{"compound": "L12 LuPt3", "space_group": "Pm-3m", "method": "r²SCAN", "volume [Å³/atom]": 16.6, "experiment": "volume = 16.33 Å³/atom (diffraction)"}
{"compound": "tetragonal Ni2GeSe4", "space_group": "P-4m2", "method": "r2SCAN+rVV10", "volume [Å³/atom]": 21.3}
{"compound": "rhombohedral Co3Te8", "space_group": "R-3", "method": "r²SCAN", "volume [Å³/atom]": 23.5}
{"compound": "orthorhombic LiCaBi", "space_group": "Pnma", "method": "PBE", "volume [Å³/atom]": 26.4}
{"compound": "cubic nickel(III) oxide (Ni2O3)", "space_group": "Ia-3", "method": "r2SCAN+U", "volume [Å³/atom]": 9.4}
{"compound": "monoclinic NaLu5S8", "space_group": "C2/m", "method": "r²SCAN", "volume [Å³/atom]": 23.3}
{"compound": "orthorhombic Rb2PtP2", "space_group": "Cmcm", "method": "PBE", "volume [Å³/atom]": 30.0}
{"compound": "tetragonal Li2Mn(NH2)N", "space_group": "P-421m", "method": "r2SCAN+rVV10", "volume [Å³/atom]": 8.5}
{"compound": "monoclinic niobium tetrafluoride (NbF4)", "space_group": "C2/m", "system": "spin-restricted", "method": "r2SCAN+rVV10", "volume [Å³/atom]": 12.8}
{"compound": "rhombohedral Na8Fe2O7", "space_group": "R-3", "method": "r²SCAN", "volume [Å³/atom]": 16.5, "experiment": "Na8Fe2O7 (P21/c): volume = 13.60 Å³/atom (diffraction)"}
{"compound": "monoclinic MgFeF6", "space_group": "C2/m", "method": "r2SCAN+U", "volume [Å³/atom]": 12.2}
{"compound": "hexagonal YRhIn", "space_group": "P-62m", "method": "r2SCAN+rVV10", "volume [Å³/atom]": 20.9}